compound	space group	case	functional	remark	workfunction [eV]	lab value
Ca2PF	Pmmn	(100) surface, 9.6 Å film	DFT-r2SCAN	-	3.3	-
(110)-oriented tetragonal VNiGa surface	I4mm	7.5 Å film	r2SCAN+rVV10	-	4.6	-
(11-20)-oriented rhombohedral BaCu surface	R-3m	4.4 Å film	DFT-HSE06	-	2.4	BaCu (P63/mmc): work function = 2.5 eV
Ge2Si3C5	-	Pb substituting for Si (site 2 of 3) in a sheet, 1 in 12	r2SCAN+SOC	doubtful	4.7	-
(001)-oriented orthorhombic Ca3RhCu surface	Pmmn	19.4 Å film	DFT-PBEsol	-	3.3	-
(110)-oriented tetragonal Mg2NiAg surface	P4/mmm	6.5 Å film	mBEEF	-	4.0	-
(11-20)-oriented hexagonal Hf2GaC surface	P6_3/mmc	8.1 Å film	BEEF-vdW	-	3.4	-
(010)-oriented monoclinic Ba2Au6AgZn surface	C2/m	10.3 Å film	HSE12s	-	3.9	-
Ta3WRu2	-	film with its surfaces parallel to the (101) planes, about 9 Å thick ({310} on the underlying cubic axes), with Cu for the outermost Ru	HSE03	-	4.6	-
(100)-oriented monoclinic Ag8In3 surface	C2/m	4.5 Å film	DFT-r2SCAN	-	4.1	-
(100)-oriented orthorhombic VIr5 surface	Cmmm	7.6 Å film	r2SCAN+SOC	-	5.2	-
(110)-oriented tetragonal Ca5Ag surface	P4/mmm	8.0 Å film	r2SCAN+SOC	-	2.8	-
(101)-oriented tetragonal V8Pt surface	I4/mmm	5.7 Å film	DFT-HSE06	-	3.8	-
(101)-oriented tetragonal UCuSb2 surface	P4/nmm	7.8 Å film	BEEF-vdW	-	4.6	-
(110)-oriented tetragonal Mn3Au4 surface	I4/mmm	11.7 Å film	DFT-PBEsol	not the ground state	4.8	-
(110)-oriented cubic Ti3In surface	Fm-3m	6.9 Å film	v2-sregTM	doubtful: the cell's symmetry or starting geometry may have kept it from a lower structure	4.4	-